First-principles data

- SrFe2P4O14 [P-1], no spin: GGA-PBE energy relative to the ferromagnetic start 1084 meV per Fe atom
- cobalt monogermanide (CoGe) [Pm-3m]: r²SCAN volume 12.2 Å³ per atom
- LiLaCdAs2 [Pmmm]: PET-OMat-S (machine-learned potential) lowest optical phonon at the zone centre (negative if imaginary) 40.15 cm⁻¹
- Cd5MgS5Se [P31m]: r²SCAN calculated smallest direct gap 1.841 eV
- Ag2PbAsI [P3m1]: GGA-PBEsol calculated smallest direct gap 0.551 eV
- ScGa2AlO6 [R3]: GGA-PBE elastic constant C13 111.4 GPa, elastic constant C33 310.3 GPa, elastic constant C44 80.68 GPa, Poisson's ratio (Hill average) 0.300, longitudinal speed of sound in a polycrystal 7.923 km/s, transverse speed of sound in a polycrystal 4.232 km/s
- trigonal tellurium [P3_221], +1.6% strain along the [1-100] axis, no transverse cell relaxation: GGA-PBEsol mean distance to the nearest neighbour 2.906 Å, shortest distance from Te to its first shell of neighbours 2.904 Å, longest distance from Te to its first shell of neighbours 2.910 Å
- NbSi4C3Ge2 [P3m1], at 6 GPa: GGA-PBE density of states within about 0.2 eV of the Fermi level 0.363 states/eV per atom
- ordered Si0.5Ge0.5 [P6_3/mmc]: GGA-PBE density of states within about 0.2 eV of the Fermi level 0.371 states/eV per atom, energy relative to the Cm structure 334.9 meV/atom
- γ-germanium nitride [Fd-3m], +1.5% (001) biaxial strain, out-of-plane dimension fixed: GGA-PBEsol (remark: without LO-TO splitting) highest zone-center phonon 787 cm⁻¹; vs measured: unstrained Ge3N4 (Fd-3m): highest zone-centre phonon 854 cm⁻¹ (polycrystal, Raman)
- TaSnS4, sheet, +1% biaxial strain in its plane: r²SCAN density of states within about 0.2 eV of the Fermi level 0.409 states/eV per atom
- ordered Na0.5Li0.5NbO3 [R3]: GW (G0W0@PBEsol) calculated smallest direct gap 5.949 eV
- ordered ZnS0.5Se0.5 [P-4m2], uniaxially strained by -1% along [100]: SevenNet-l3i5 (machine-learned potential) lowest optical phonon at the zone centre (negative if imaginary) 77.92 cm⁻¹
- ordered Hf0.5Zr0.5MoO4 [C222]: r²SCAN formation energy -2.77 eV per atom
- ordered Zn0.5Hg0.5S [R-3m]: GGA-PBE density of states within about 0.2 eV of the Fermi level 0.283 states/eV per atom, mean Fermi velocity 4.267 10⁵ m/s
- AlB3P4 [Pmm2]: rev-vdW-DF2 density 2.200 g/cm³, mean distance to the nearest neighbour 1.903 Å, lattice constant a 3.332 Å, lattice constant b 6.943 Å, lattice constant c 11.96 Å, mean distance from the P site to its first shell of neighbours 1.880 Å